First-principles data

Ge2SeSn2Te3 in Cm (-1.6% [001] uniaxial strain) was studied in r2SCAN meta-GGA, where its effective mass of electrons equals 0.23 m_e.
ordered Sn0.375Si0.625 in P-43m was studied in PET-OMAD-S (machine-learned potential), where its Voigt–Reuss–Hill shear modulus equals 31.00 GPa, its Young's modulus (Voigt–Reuss–Hill average) equals 80.07 GPa, its elastic modulus C11 equals 92.99 GPa, its elastic modulus C12 equals 49.48 GPa, its elastic modulus C44 equals 39.31 GPa and its VRH Poisson's ratio equals 0.291.
Within PBE0@PBE, elpasolite Cl6Cs2LaLi (remark: doubtful: the result may have an error that comes from the set-up or the analysis) is found to have a calculated energy band gap of 9.00 eV.
As3Ga3InP in Pm (-2.25% [010] uniaxial strain) was studied in AM05, where its energy difference ΔE with respect to the unstrained lattice equals 3.998 meV/atom and its axial stress under uniaxial loading (tensile positive) equals -2.410 GPa.
Within SevenNet-0 (machine-learned potential), Al4AsP2Sb in Pmm2 (+3% [001] uniaxial strain, lateral dimensions fixed) (remark: without LO-TO splitting) is found to have a highest optical phonon frequency at Γ of 361 1/cm.
MgGe2SnTe5 in P3m1 (-1.5% uniaxial strain along [0001], other dimensions held) was studied in rev-vdW-DF2, where its average nearest-neighbor distance ⟨dNN⟩ equals 2.927 Å, its shortest Te nearest-neighbour distance equals 2.824 Å and its d_max from Te to its first coordination shell equals 3.226 Å.
Cl8Li6Mn in Fm-3m was studied in DFT (PBE), where its a-axis length equals 10.37 Å, its density equals 2.264 g cm⁻³ and its average nearest-neighbor distance ⟨dNN⟩ equals 2.562 Å.
Sr2HfTiO6 in I4/m (+3% biaxial strain in the (110) plane, other dimensions held) was studied in MACE-MPA-0 (machine-learned potential), where its energy difference ΔE with respect to the unstrained lattice equals 27.48 meV/atom and its mean in-plane stress σ∥ (positive = tensile) equals 10.38 GPa.
Within MACE-MPA-0 (machine-learned potential), AlCaLaO4 in I4mm (biaxially strained by +3% in the (110) plane) is found to have an energy difference ΔE with respect to the unstrained lattice of 20.59 meV/atom and a mean in-plane stress σ∥ (positive = tensile) of 8.422 GPa.
PtPdSi2 in Cc was studied in r2SCAN meta-GGA (remark: doubtful: it includes the strain energy of another functional's geometry), where its energy relative to the P21/m ordering equals 2.874 meV/atom.
Within MEAM (force field), Fe3Mn in Cmmm is found to have a compression modulus of 164 GPa.
Within DFT (PBEsol), Cu2S4SnZn in I-4 (+1% [001] uniaxial strain) is found to have a cell volume per atom of 19.5 Å^3/atom. Measurements on unstrained Cu2S4SnZn (I-4) find a volume of 20.02 Å³/atom (293 K, diffraction).
CuTi in P-6m2 was studied in WC, where its density of states within about 0.2 eV of the Fermi energy equals 1.193 states/eV per atom and its average band velocity magnitude at EF equals 2.726 10⁵ m/s.
ordered Ge1.5Si1.5N4 in Pm (biaxially strained by -3% in the (001) plane) was studied in DFT (PBEsol) (remark: doubtful), where its hole conductivity effective mass (directional harmonic mean) equals 8.903 m_e.
Cr3MnSi4 in R3 (biaxially strained by -1.6% in the (0001) plane) was studied in DFT (PBE) (remark: doubtful), where its largest atomic spin magnetic moment equals 0.575 μB.
C3GeSi2 in P63mc was studied in PET-OMat-S (machine-learned potential), where its elastic modulus C44 equals 143.3 GPa, its VRH Poisson's ratio equals 0.167, its Vickers hardness HV from an empirical formula equals 25.13 GPa, its speed of sound (longitudinal, polycrystalline) equals 10.04 km s⁻¹, its aggregate shear-wave velocity VS equals 6.346 km s⁻¹ and its elastic-constant Debye temperature TD equals 933.6 K.
Ge9Si in R3m (-1% biaxial strain in the (0001) plane) was studied in SevenNet-0 (machine-learned potential), where its cell volume per atom equals 23.1 Å^3/atom.
Within rev-vdW-DF2, NbWS3Te in P3m1 (+1.6% biaxial strain in the (0001) plane, other dimensions held) is found to have a density of states within about 0.2 eV of the Fermi energy of 0.482 states/eV per atom.
CoNi2PdSi8 in Cm (biaxially strained by +0.8% in the (001) plane) was studied in MACE-MPA-0 (machine-learned potential), where its energy difference ΔE with respect to the unstrained lattice equals 0.858 meV/atom and its mean in-plane stress σ∥ (positive = tensile) equals 1.228 GPa.
Within PET-MAD-S 1.6+D3(BJ) (machine-learned potential), Al2BN4Sc in Cm is found to have an enthalpy of formation of -1.42 eV per atom.
Within MACE-MPA-0 (machine-learned potential), NbO4Zr in P-4m2 (remark: without LO-TO splitting) is found to have a highest optical phonon frequency at Γ of 566 1/cm.
Within PET-OMAD-S (machine-learned potential), Zr4O7Te in Pmm2 (+2.4% uniaxial strain along [010]) is found to have an energy difference ΔE with respect to the unstrained lattice of 3.838 meV/atom and an axial stress under uniaxial loading (tensile positive) of 3.619 GPa.
rock-salt CaSe in Fm-3m was studied in DFT (PBE), where its ε∞ (isotropic average) equals 5.645, its long-wavelength index of refraction (isotropic average) equals 2.376 and its birefringence Δn (ne − no) equals 0.000. Experimentally, it has an electronic permittivity of 5.04 (rock-salt) and a refractive index of 2.274 (B1, at 589 nm).
Within PET-MAD-S 1.6 (machine-learned potential), rock salt CuO is found to have a cell volume per atom of 9.1 Å^3/atom. In the lab, CuO (C2/c) shows a volume of 9.85 Å³/atom (diffraction).